Computed values

We ran HSE on trigonal ScInN$_{2}$ in P3m1 and found that its calculated E$_{gap}$ is 2.54 eV.

We ran GGA-PBE on the orthorhombic LiAgF$_{2}$(100) surface in Pmn2$_{1}$ (t$_{film}$ = 4.7 Å) and found that its calculated E$_{gap}$ is 1.73 eV.

We ran HSEsol on monoclinic SnGe$_{2}$N$_{4}$ in P2$_{1}$/m and found that its calculated E$_{gap}$ is 2.54 eV.

When the (0001) surface of 4H-Ag in P63/mmc (11.7 Å film) is calculated with GGA-PBEsol, the calculated E$_{gap}$ is 0.00 eV. Experiment gives bulk Ag (Fm-3m) a band gap of 0 eV (a metal, no gap).

When a 2D sheet of trigonal GeSSe in P3m1 (2L) is calculated with LDA (VWN), the calculated E$_{gap}$ is 0.00 eV.

When monoclinic ScTaGa$_{2}$Si$_{2}$ in C2 is calculated with GGA-PBEsol, the calculated E$_{gap}$ is 0.00 eV.

We ran GGA-PBE on the sphalerite zinc monoselenide(110) surface (t$_{film}$ = 6.0 Å) and found that its calculated E$_{gap}$ is 2.04 eV. In experiments on bulk ZnSe (cubic, F-43m), the band gap is 2.67 eV (300 K).

We ran HSE on monoclinic ZrSnS$_{4}$ in P2/m and found that its calculated E$_{gap}$ is 0.78 eV.

When layered hexagonal aluminium nitride in P6$_{3}$/mmc is calculated with HSE, the calculated E$_{gap}$ is 4.54 eV. When AlN (wurtzite, P63mc) is measured, the band gap is 6.2 eV (300 K, direct).

When trigonal Cd$_{2}$Ni$_{5}$Zn$_{5}$ in P-3m1 is calculated with GGA-PBEsol, the calculated E$_{gap}$ is 0.00 eV.

When In5AlN6 in P31m is calculated with HSE06@PBE, the calculated E$_{gap}$ is 1.21 eV.

When cubic LiMg$_{4}$B$_{3}$N$_{6}$ in Im-3m is calculated with r²SCAN, the calculated E$_{gap}$ is 1.93 eV.

We ran GGA-PBE on a 2D sheet of PtSTe and found that its calculated E$_{gap}$ is 0.90 eV.

We ran HSE06@PBE on a 2D sheet of rhombohedral InGaSeTe in R3m (3L) and found that its calculated E$_{gap}$ is 1.32 eV.

When tetragonal B$_{4}$AsPSb$_{2}$ in P-42m is calculated with GLLB-SC, the calculated E$_{gap}$ is 1.11 eV.

We ran GGA-PBEsol on the orthorhombic Fe$_{4}$Ni(010) surface in Fmmm (t$_{film}$ = 4.0 Å) and found that its calculated E$_{gap}$ is 0.00 eV.